DFT results

According to GGA-PBEsol, ordered Sn₀.₂Ge₀.₈Se [Immm, No. 71] has an E_form of -0.3 eV per atom.
According to r2SCAN+rVV10, MoN₄TiV₂ [P-6m2, No. 187] has an E_form of -1.2 eV per atom.
At the r²SCAN level, Fe₇Ga [I4/mmm, No. 139] shows an E_form of -0.1 eV per atom.
At the PET-OMat-S (machine-learned potential) level, BaInP [P6₃/mmc, No. 194] shows an E_form of -0.5 eV per atom.
At the mBEEF level, Nb₂Ta₃W₃ [Immm, No. 71] (remark: doubtful: it includes the strain energy of another functional's geometry) shows an E_form of -0.1 eV per atom.
According to GGA-PBEsol, Bi₂K₂Na₂Zn [R-3m, No. 166] has an E_form of -0.3 eV per atom.
According to HSE, Co₄Fe₃Ni [P-4m2, No. 115] has an E_form of -0.1 eV per atom.
At the LDA level, okayamalite (B₂Ca₂O₇Si) (remark: doubtful: it includes the strain energy of another functional's geometry) shows an E_form of -3.2 eV per atom.
According to MACE-MPA-0 (machine-learned potential), In₂Ni₃ [P-3m1, No. 164] has an E_form of 0.0 eV per atom.
According to vdW-DF-cx, Al₄Co₂Pd [Imm2, No. 44] (remark: doubtful: it includes the strain energy of another functional's geometry) has an E_form of -0.4 eV per atom.
At the r2SCAN+D3(BJ) level, C₁₈H₁₂BrN₃O₃ [P-1, No. 2] shows an E_form of -0.1 eV per atom.
At the SCAN level, Ga₂Mn [P4/mmm, No. 123] (remark: doubtful: it includes the strain energy of another functional's geometry) shows an E_form of -0.2 eV per atom.
According to r²SCAN, AgBrCuI [P3m1, No. 156] has an E_form of -0.4 eV per atom.
At the RPA@r2SCAN level, GeIr [C2/m, No. 12] (remark: doubtful: it includes the strain energy of another functional's geometry) shows an E_form of -0.2 eV per atom. Measurements on GeIr (Pnma) find a formation enthalpy of -66.2 kJ/mol (by direct synthesis calorimetry).
According to r²SCAN, CoC4N2H4Br2 [Cmmm] (remark: doubtful: it includes the strain energy of another functional's geometry) has an E_form of -0.2 eV per atom.
At the r2SCAN+D3(BJ)-ATM level, vacancy-ordered double perovskite Cs₂I₆Te shows an E_form of -1.2 eV per atom.
According to PET-MAD-S 1.6 (machine-learned potential), CsSe₄TlY₂ [P-6m2, No. 187] has an E_form of -1.8 eV per atom.
According to BEEF-vdW, CoFe₃ [Immm, No. 71] (remark: doubtful: it includes the strain energy of another functional's geometry) has an E_form of -0.1 eV per atom.
According to HSE, Rb2AuRhF6 [Fm-3m] has an E_form of -2.0 eV per atom.
According to MACE-MPA-0 (machine-learned potential), Ag₂CdSSe₃Ti [Amm2, No. 38] has an E_form of -0.5 eV per atom.
At the BEEF-vdW level, ZnTi2O4 [Fd-3m] (remark: doubtful: the cells may be in different spin or electronic states, so their differences needn't come from the stated change) shows an E_form of -2.5 eV per atom.
According to MS2, HfSe₂ [Pnma, No. 62] (remark: doubtful: it includes the strain energy of another functional's geometry) has an E_form of -1.2 eV per atom.
According to r²SCAN, Al₄MoNi₂Ti [Pmm2, No. 25] has an E_form of -0.4 eV per atom.
At the rev-vdW-DF2 level, HfS₇Sn₃Te [P3m1, No. 156] shows an E_form of -0.7 eV per atom.
According to PET-OMat-S (machine-learned potential), Mg2Hg2S3Se [R-3m] has an E_form of -0.7 eV per atom.
At the MACE-MPA-0 (machine-learned potential) level, AgFe₈ [I4/mmm, No. 139] shows an E_form of 0.2 eV per atom.
At the HSE level, ordered CuGa₀.₅Al₀.₅SSe [C2, No. 5] (remark: doubtful: it includes the strain energy of another functional's geometry) shows an E_form of -0.8 eV per atom.
At the r²SCAN level, Ge₆TaZr₂ [C222, No. 21] shows an E_form of -0.4 eV per atom.
According to SCAN, vacancy-ordered double perovskite Br₆K₂Sn [Fm-3m, No. 225] (remark: doubtful: it includes the strain energy of another functional's geometry) has an E_form of -1.5 eV per atom. As measured, Br6K2Sn (phase not stated) has a formation enthalpy of -1218 kJ/mol (298 K).
At the HSE level, Fe₃Ni₇PdPt [Pmmm, No. 47] shows an E_form of -0.3 eV per atom.
At the GGA-PBEsol level, H₆MgSn [P312, No. 149] shows an E_form of 0.2 eV per atom.
At the GGA-PBEsol level, Ge₆MoZr₂ [C222, No. 21] shows an E_form of -0.5 eV per atom.